Computed values

rMS-RPBEl predicts that Cr2CdC (R3m) has a density of states within about 0.2 eV of the Fermi level of 0.719 states/eV per atom, a mean Fermi velocity of 2.574 10⁵ m/s, a spin polarisation near the Fermi level of 37.77 % and a largest spin moment on one atom of 1.373 μB.

DFT (r2SCAN) predicts that TiRu2Al5 (#8) has a density of states within about 0.2 eV of the Fermi level of 0.533 states/eV per atom.

DFT-PBEsol gives Ba2PtCuSb2 (#187) a density of states within about 0.2 eV of the Fermi level of 0.444 states/eV per atom.

LAK gives Au2InGa2 (#194) a density of states within about 0.2 eV of the Fermi level of 0.302 states/eV per atom.

BEEF-vdW predicts that NdTe3 (Cmcm) has a density of states within about 0.2 eV of the Fermi level of 0.811 states/eV per atom, a spin polarisation near the Fermi level of 59.50 % and a largest spin moment on one atom of 3.070 μB.

OFR2 predicts that Ti2V2C3 (#12) (-2.25% isotropic strain within the (001) plane) has a density of states within about 0.2 eV of the Fermi level of 0.412 states/eV per atom.

TPSS predicts that Sr2Zn4Ga3Sn (#115) (under 4 GPa) has a density of states within about 0.2 eV of the Fermi level of 0.326 states/eV per atom.

DFT-PBEsol predicts that TiRhAgAl (#119) (lattice parameters set to TiCoAgAl values) has a density of states within about 0.2 eV of the Fermi level of 0.806 states/eV per atom and a mean Fermi velocity of 2.642 10⁵ m/s.

SOGGA11 predicts that Ta3SiC (Cmcm) has a density of states within about 0.2 eV of the Fermi level of 0.427 states/eV per atom.

DFT-PBEsol gives Pt2NiSi3 (#160) a density of states within about 0.2 eV of the Fermi level of 0.395 states/eV per atom.

hybrid DFT (HSE06) predicts that RuCu5 (Cmmm) (at 5 GPa) has a density of states within about 0.2 eV of the Fermi level of 0.391 states/eV per atom.

optB88-vdW gives NiCuAl2 (#44) a density of states within about 0.2 eV of the Fermi level of 0.376 states/eV per atom and a mean Fermi velocity of 6.819 10⁵ m/s.

DFT-PBEsol gives CdSn2As2 (#166) a density of states within about 0.2 eV of the Fermi level of 0.282 states/eV per atom.

mBEEF predicts that TaMnRh6 (#123) has a density of states within about 0.2 eV of the Fermi level of 0.812 states/eV per atom, a spin polarisation near the Fermi level of 17.36 % and a largest spin moment on one atom of 3.920 μB.

DFT-PBEsol predicts that MoPt4Ni3 (#139) (under 4.5 GPa) has a density of states within about 0.2 eV of the Fermi level of 1.321 states/eV per atom.

optB88-vdW gives TiReS3Se (R3m) a density of states within about 0.2 eV of the Fermi level of 0.695 states/eV per atom, a spin polarisation near the Fermi level of 21.63 % and a largest spin moment on one atom of 0.228 μB.

MS1 predicts that MoP2 (#36) has a density of states within about 0.2 eV of the Fermi level of 0.158 states/eV per atom and an energy relative to the C2/m structure of -42.09 meV/atom.

DFT (LDA) predicts that TiSn2S2Te2Se2 (C2/m) (remark: doubtful) has a density of states within about 0.2 eV of the Fermi level of 0.301 states/eV per atom.

r2SCAN+D3(BJ) predicts that Nb2ZrSeTe5 (#156) has a density of states within about 0.2 eV of the Fermi level of 0.603 states/eV per atom.

DFT-PBEsol gives Hf3Fe4Ga (#166) a density of states within about 0.2 eV of the Fermi level of 0.921 states/eV per atom.

r2SCAN+SOC gives UReB3 (#194) (+1.6% axial strain in the [11-20] direction) a density of states within about 0.2 eV of the Fermi level of 0.834 states/eV per atom, an energy relative to the unstrained cell of 4.749 meV/atom and a uniaxial stress, positive in tension of 8.040 GPa.

PBEsol+SOC predicts that CaCo2As2 (#139) has a density of states within about 0.2 eV of the Fermi level of 0.573 states/eV per atom, a largest spin moment on one atom of 0.594 μB and a largest orbital moment on one atom, in size of 0.033 μB. In experiments on CaCo2As2 (I4/mmm), the ordered moment is 0.37 μB (for Co, 10 K, saturation magnetisation).

r2SCAN+D3(BJ) gives ZrTeSe2 (#6) (lattice parameters set to ZrTeS2 values) a density of states within about 0.2 eV of the Fermi level of 0.182 states/eV per atom.

hybrid DFT (HSE06) gives InAl2N2As (#156) (lattice parameters set to InAl2N2P values) a density of states within about 0.2 eV of the Fermi level of 0.063 states/eV per atom.